Calculated properties

Formula & Space group & Case & Method & Remark & Result & experimental value \\
\hline
TaMo2ReSe8 & Pmm2 & neutral Va_Mo center (site 1 of 2), 24-atom cell, μ_i = μ_i(pure element) & r²SCAN+rVV10 & - & energy of formation 4.16 eV & - \\
BaTiO3 (BTO) & C2/c & (0 0 1) facet, 5.9 Å slab & HISS & - & ionisation energy 7.06 eV & - \\
LiMgInO3 & Imm2 & (0 1 0) facet, 4.3 Å slab & GGA-PBEsol & - & ionisation energy 5.44 eV & - \\
MgPd8 & I4/mmm & (1 0 0) facet, 12.4 Å slab & GGA-PBEsol & - & work function Φ 4.80 eV & - \\
In3Ga5Sb8 & Pmm2 & neutral Ga_In center (site 3 of 3), 32 atoms/cell & B3PW91 & - & calculated largest energy gap near the Fermi level 0.394 eV; calculated energy gap between occupied and unoccupied states 0.394 eV & - \\
Mn2RuZnN & P4/mmm & neutral Va_Ru center, 40-atom cell, μ_i = μ_i(pure element) & r²SCAN & - & energy of formation 0.13 eV & - \\
Mg6ZnGa & C2/m & neutral Mg vacancy (next to 1 Ga, 10 Mg and 1 Zn), 32-atom cell & HISS & - & mean density of states in a window of roughly ±0.4 eV centred on E_F 0.338 states/eV per atom & - \\
Nb5V & C2/m & Ta_Nb center (site 3 of 3), substitution level 1/20 & GGA-PBEsol & - & mean density of states in a window of roughly ±0.4 eV centred on E_F 1.433 states/eV per atom & - \\
Fe4NiPt5Cu2 & I4/mmm & - & EAM (force field) & - & B_0 183 GPa & - \\
Ir8Cu & I4/mmm & (1 0 0) facet, 12.1 Å slab & HSE & doubtful: it includes the strain energy of another functional's geometry & surface energy 3.20 J m-2 & - \\
SrAu2ZnGa & I-4m2 & Cd_Ga center, substitution level 1/5 & HSE & - & substitution energy E_sub 0.26 eV & - \\
Rb2CaMgBi2 & P-4m2 & neutral Ca-on-Mg antisite, 24-atom cell, from the pure elements & r²SCAN & - & energy of formation -0.69 eV & - \\
BaCuSn2 & Cmcm & - & GGA-PBEsol & - & mean density of states in a window of roughly ±0.2 eV centred on E_F 0.439 states/eV per atom & - \\
WMoS3Se & P2/m & 2D form, 2-layer & HSE06+D3 & - & E_vac − E_CBM 4.13 eV & - \\
Sn2S3Se & P-1 & sheet, 1 layer & r²SCAN+D3(BJ) & - & ionisation energy 6.81 eV & - \\
rhombohedral CrCl3 & R-3 & - & r²SCAN+rVV10 & - & largest atomic spin magnetic moment 2.955 μ_B & ordered moment 2.86 μB (single crystal, for Cr, 5.5 K, single-crystal neutron diffraction) \\
WMoS2Se2 & Pmn21 & - & DD-r²SCANH & - & calculated largest energy gap near the Fermi level 1.482 eV; calculated energy gap between occupied and unoccupied states 1.482 eV & WMoS2Se2 (alloy, P63/mmc): optical gap 1.74 eV (nanostructure, UV-Vis absorbance) \\
Al4P2AsSb & Amm2 & neutral Va_As center, 32 atoms/cell & HSE & - & calculated largest energy gap near the Fermi level 0.400 eV; calculated energy gap between occupied and unoccupied states 0.400 eV; M_tot per cell 0.997 μ_B; largest atomic spin magnetic moment 0.054 μ_B & - \\
chalcopyrite cadmium germanium phosphide & I-42d & Zn_Ge center, substitution level 1/8 & r²SCAN+rVV10 & - & substitution energy E_sub 1.22 eV & - \\
Hf2SnGeO8 & I-4m2 & - & GGA-PBEsol & - & B_0 205 GPa & - \\
Ca2AgAl7 & C222 & Cd_Al center (site 4 of 5), substitution level 1/21 & PET-OMat-S (machine-learned potential) & - & substitution energy E_sub 0.11 eV & - \\
YRh2PdGa4 & R-3m & - & PET-MAD-S 1.6 (machine-learned potential) & - & isotropic shear modulus μ (Hill approximation) 44.62 GPa; isotropic Young's modulus in the Voigt–Reuss–Hill (VRH) scheme 118.2 GPa; elastic tensor component C11 212.6 GPa; elastic tensor component C12 101.7 GPa; elastic tensor component C13 75.83 GPa; elastic tensor component C33 126.2 GPa & - \\
chalcopyrite copper gallium diselenide & - & Be_Ga center, substitution level 1/10 & GGA-PBEsol & - & substitution energy E_sub -0.01 eV & - \\
Zr2Pt2AlBi & Fdd2 & Ag_Pt center, substitution level 1/8 & r²SCAN+rVV10 & - & substitution energy E_sub 3.45 eV & - \\